Computed values

Crystal	Symmetry	System	Functional	Remark	Result	experiment
TiSiO4 (titanium orthosilicate)	No. 164	-	r²SCAN	-	average volume per atom 20.2 Å^3/atom	-
ZnPbSn2O6	Cm	-	PBE+D3(BJ)	-	computed band gap E_g 1.99 eV	-
Cd3PbSe4	No. 160	-	optB88-vdW	-	average volume per atom 32.5 Å^3/atom	-
A15 AuNb3	-	same cell size and shape as Nb3Ir	optB88-vdW	-	computed band gap E_g 0.00 eV	unstrained AuNb3 (Pm-3n): band gap = 0 eV (a metal, no gap)
CN3Nb4	No. 221	-	PET-OMat-S (machine-learned potential)	-	formation energy -0.82 eV atom⁻¹	-
NbO8Ti3	No. 21	[100]–[010] shear strain: +4.5%	GGA-PBE	doubtful	electronic density of states near the Fermi level (within about 0.4 eV) 0.348 states/eV per atom; spin polarisation near the Fermi level 27.01 %	-
Ba3O9Ti2Zr	No. 99	at a pressure of 20 GPa	HSE	-	computed band gap E_g 3.44 eV	-
Al3As2Ga3N4	No. 38	at a pressure of 10 GPa	GGA-PBEsol	-	average volume per atom 13.5 Å^3/atom	-
O8ScTa2Y	No. 3	uniaxial strain ε = +0.8% along [010]	MACE-MPA-0 (machine-learned potential)	-	average volume per atom 12.6 Å^3/atom	-
CrN3NbV	No. 174	-	GGA-PBE	-	computed band gap E_g 0.00 eV	-
AsFe2Ga	No. 4	+2% (001) biaxial strain, out-of-plane dimension fixed	LDA	-	electronic density of states near the Fermi level (within about 0.2 eV) 1.175 states/eV per atom; elastic strain energy 12.08 meV per atom; mean in-plane stress σ_∥ (positive = tensile) 7.867 GPa	-
Al5Ta	No. 167	-	LDA	-	electronic density of states near the Fermi level (within about 0.4 eV) 0.270 states/eV per atom	-
Cs2N2SeZn3	No. 191	-	MACE-MPA-0+D3(BJ) (machine-learned potential)	-	average volume per atom 28.4 Å^3/atom	-
GeSi10Sn5	No. 3	-	PET-MAD-S 1.6 (machine-learned potential)	-	wavenumber of the lowest-lying optical phonon at the Brillouin zone centre (negative if imaginary) 60.01 cm-1	-
CaIn	No. 221	-	MACE-MPA-0 (machine-learned potential)	-	average volume per atom 28.9 Å^3/atom	-
B2 RuTi	No. 221	-	GGA-PBE	-	computed band gap E_g 0.00 eV	band gap = 0 eV (B2, a metal, no gap)
C4RuSc3	No. 71	-	LDA	doubtful: it includes the strain energy of another functional's geometry	formation energy -0.57 eV atom⁻¹	-
NiSn2Zn	No. 164	ε_biax = -3% in the (0001) plane	GGA-PBEsol	doubtful	elastic strain energy 19.81 meV per atom	-
rutile MgF2	P42/mnm	-1% biaxial strain in the (001) plane	GGA-PBE	-	wavenumber of the lowest-lying optical phonon at the Brillouin zone centre (negative if imaginary) 84.27 cm-1; average ε_∞ 1.975; orientationally averaged refractive index in the long-wavelength limit 1.405; refractive index difference n_e − n_o 0.014	unstrained MgF2 (P42/mnm): refractive index = 1.378 (at 1000 nm, Kodak Irtran 1), size of the birefringence = 0.012 (single crystal, green light, optically positive); unstrained MgF2 (rutile, P42/mnm): electronic permittivity = 1.9
Cd2HgSTe2	No. 44	-	HSE	-	computed E_g^dir 0.659 eV	-
Ge2SiSn	No. 8	ε_biax = +1% in the (001) plane	r²SCAN	-	average volume per atom 25.0 Å^3/atom	-
WC-type molybdenum monophosphide	-	ε_biax = -2.4% in the (0001) plane	LDA	without LO-TO splitting	maximum zone-center phonon frequency (no LO-TO splitting) 440 cm-1	unstrained MoP (P-6m2): highest zone-centre phonon = 409 cm⁻¹ (single crystal, Raman at room temperature)
CdClHgP	No. 25	ε_biax = -1.2% in the (010) plane	GGA-PBE	doubtful	hole eff. mass (directional harmonic avg.) 0.484 mₑ	-
zinc-blende SiGe	F-43m	-	AM05	-	ΔE (vs. Cm phase) 5.99 meV per atom	-
As2Se4Sn	-	atomically thin sheet	PET-OMat-S (machine-learned potential)	doubtful: it includes the strain energy of another functional's geometry	formation energy -0.17 eV atom⁻¹	-
NPt3	No. 182	-	PET-OMat-S (machine-learned potential)	-	wavenumber of the lowest-lying optical phonon at the Brillouin zone centre (negative if imaginary) 44.66 cm-1	-
AuCuSn8	C222	+0.5% uniaxial strain along [010]	GGA-PBE	doubtful: the k-mesh, or the interpolation on it, may be too coarse	average volume per atom 25.5 Å^3/atom	-
Al2AsP	No. 115	-	HSE	-	computed band gap E_g 2.08 eV	-
S3Se2Zn5	No. 8	uniaxial strain ε = +1% along [001]	mBJ	-	computed E_g^dir 3.157 eV	-
A15 Cr3Ir	-	uniaxial strain ε = -1.6% along [110]	GGA-PBEsol	-	average volume per atom 12.0 Å^3/atom	unstrained Cr3Ir (Pm-3n): volume = 12.71 Å³/atom (diffraction)
GeS2Sb2Te2	No. 119	-	GGA-PBE	-	average volume per atom 27.2 Å^3/atom	-
S8SnTiZr2	No. 12	ε_biax = +1.6% in the (100) plane	GGA-PBE	-	unit cell dimension a 12.36 Å; b lattice parameter 7.522 Å; lattice parameter c 7.402 Å; density 3.528 g/cc; ⟨d_NN⟩ 2.518 Å; shortest Ti–neighbor distance in the first coordination shell 2.468 Å	-